Ta2ZrTiN4 [Cmmm], on the lattice of Hf2ZrTiN4 by r2SCAN => mean nearest-neighbor separation 2.205 Å, Ta-site bond length averaged over the 6 nearest neighbours 2.237 Å
Co10SiGe [C2/m] by r2SCAN => electronic density of states near the Fermi level (within about 0.4 eV) 0.721 states/eV per atom, spin polarization near the Fermi level -53.39 %, frequency of the highest optical mode at Γ in the computed cell 318.5 cm-1, largest local magnetic moment (spin contribution) 1.780 Bohr magnetons, ΔE_mix vs. Cmmm Co5Ge and Cmmm Co5Si 2.754 meV per atom
PbC2Si5 [Cm] by r²SCAN+SOC => formation energy per atom 0.4 eV/atom
Be2Mg2STe3 [P-4m2] by MACE-MPA-0+D3(BJ) (machine-learned potential) (remark: without LO-TO splitting) => highest-frequency Γ mode without LO–TO splitting 482 cm-1
Hf4GaPb [I422], on the lattice of Hf4AlPb by r2SCAN => lowest optical phonon frequency at Γ (imaginary shown as negative) 56.52 cm-1
Ba2SrMgS4 [Cmmm] by LDA (remark: doubtful) => m_h* (harmonic average over directions) 0.575 m_0
MnHfH6 [R-3m] by r2SCAN (remark: without LO-TO splitting) => highest-frequency Γ mode without LO–TO splitting 1972 cm-1
CdAlB4 [P6/mmm] by PBEsol => lowest optical phonon frequency at Γ (imaginary shown as negative) -41.39 cm-1
BaAgSeF [P4/nmm], +3% uniaxial strain along [100] by PET-OMAD-S+D3(BJ) (machine-learned potential) => atomic volume 21 Å³/atom
InGaSSe2 [Cc] by r2SCAN (remark: doubtful) => m_h* (harmonic average over directions) 1.215 m_0
zinc-blende MgSe [F-43m], +1.5% biaxial strain in the (111) plane by PBEsol+D3(BJ) => atomic volume 26 Å³/atom
SnTeHBr [R3m] by HSE06+D3(BJ) => electronic density of states near the Fermi level (within about 0.2 eV) 0.270 states/eV per atom, mean Fermi velocity ⟨v_F⟩ 8.795 10⁵ m/s
RuPb2 [I4/mcm] by HSE06 => atomic volume 21 Å³/atom
Lu2AsBi [R-3m], +2.4% biaxial strain in the (0001) plane, other dimensions held by r2SCAN => calculated E_gap 0.0 eV
Zr3TaC4 [Cmmm] by r2SCAN => electronic density of states near the Fermi level (within about 0.2 eV) 0.195 states/eV per atom
NaScCu2Cl6 [R-3] by LDA (remark: doubtful: it includes the strain energy of another functional's geometry) => formation energy per atom -1.5 eV/atom
Li5PSe [P4/mmm], on the lattice of Li5PS by r2SCAN => static k value 13
orthorhombic NiGe [Pnma], +2% uniaxial strain along [001] by LDA => atomic volume 13 Å³/atom [experiment: unstrained NiGe (Pnma): volume = 13.40 Å³/atom (diffraction)]
cubic Laves phase LaIr2, on the lattice of NdIr2 by r2SCAN => electronic density of states near the Fermi level (within about 0.2 eV) 0.474 states/eV per atom
MgZnLa4N4 [Cmmm] by r2SCAN (remark: doubtful: the cell and its end members may not have kept one structure) => ΔE_mix vs. I4/mmm MgLa2N2 and I4/mmm ZnLa2N2 9.711 meV per atom
potassium antimonide (K3Sb) [P63/mmc] by r2SCAN (remark: without LO-TO splitting) => highest-frequency Γ mode without LO–TO splitting 135 cm-1
B19 MoPt, -0.5% uniaxial strain along [001] by HSE06 (remark: without LO-TO splitting) => highest-frequency Γ mode without LO–TO splitting 232 cm-1
Mg5Ni [P4/mmm] by PBEsol+DMFT => largest persistent d-electron local moment in the paramagnet 0.045 Bohr magnetons, instantaneous d-shell moment (maximum over sites) 0.810 Bohr magnetons, quasiparticle mass enhancement 1.063
Hf2ZrTi3N6 [C2/m], +1.6% uniaxial strain along [100] by HSE06 => atomic volume 11 Å³/atom